At the PBE+D3(BJ) level, NbWS₄ (niobium tungsten sulfide) in Cm, no. 8 shows a ΔHf of -1.06 eV/atom.
At the DFT-LDA level, CsNiCl₃ (caesium nickel chloride) in P6₃/mmc, no. 194 (remark: doubtful: it includes the strain energy of another functional's geometry) shows a ΔHf of -1.39 eV/atom.
According to DFT-LDA, a 2D sheet of TiSnS₂Se₂ in Pm, no. 6 (thickness 1 layer) (remark: doubtful) has a vacuum work function of 6.07 eV.
At the DFT (PBEsol) level, the (112̄0) face of L11 PtAg (5.6 Å slab) shows a computed bandgap energy of 0.00 eV.
According to DFT-LDA, a neutral iridium vacancy defect (site 2 of 2) in a sheet of BiIr₂NbS₈ (bismuth iridium niobium sulfide) (36-atom supercell) has an IP of 5.81 eV.
According to DFT (PBEsol), the (001) face of Zr₂Ti₃N₅ (zirconium titanium nitride) in C2/m, no. 12 (9.8 Å slab) has a vacuum work function of 2.26 eV.
According to DFT (PBEsol), the (010) face of Pt₂GeSi in P2₁/m, no. 11 (7.3 Å slab) has an average DOS within approximately ±0.2 eV of the Fermi level of 0.385 states/eV per atom.
At the mBJ level, MgMn₂O₄ (magnesium manganese(III) oxide) in I4₁/a, no. 88 (remark: not the ground state) shows a max. atomic spin moment ms of 3.591 μ_B.
According to DFT-LDA, the (001) face of Nb₃Au₂ intermetallic in I4/mmm, no. 139 (15.1 Å slab) (remark: doubtful: it includes the strain energy of another functional's geometry) has a surface energy of 1.89 J/m2.
According to PBE+D3(BJ), a sheet of γ-InSe in R3m (3 layers) has an IP of 5.47 eV.
At the DFT-LDA level, the (112̄0) face of GaAlN₂ (gallium aluminum nitride) in P3m1, no. 156 (7.8 Å slab) shows a computed direct gap Eg,dir of 2.178 eV.
According to PET-OMat-S (machine-learned potential), a neutral V vacancy in A15 V3Si in Pm-3n (32-atom cell, Si-rich) has a ΔEf of 1.77 eV.
At the DFT-LDA level, a neutral sulfur vacancy defect (site 2 of 6) in WTaS₃Se in P3m1, no. 156 (36-atom supercell) shows an average DOS within approximately ±0.4 eV of the Fermi level of 0.393 states/eV per atom.
According to PBE0, selenium on the iodine site in hexagonal lithium iodide (1-in-18 replacement) has a computed largest energy gap near the Fermi level of 3.676 eV, a computed energy gap between occupied and unoccupied states of 2.406 eV, a total spin magnetic moment of the cell of 1 μ_B and a max. atomic spin moment ms of 0.488 μ_B. In the lab, LiI (P63mc) shows an optical gap of 6.12 eV (film, exciton spectrum).
At the DFT (PBE) level, Al3Ga3As2P4 in Cm (remark: doubtful: it includes the strain energy of another functional's geometry) shows an alloy formation enthalpy from the Cm parent compounds AlGaAs₂ and AlGaP₂ of 2.387 meV per atom.
According to HSE06 hybrid DFT, Sc₂InN₃ (scandium indium nitride) in Immm, no. 71 has a computed direct gap Eg,dir of 2.885 eV.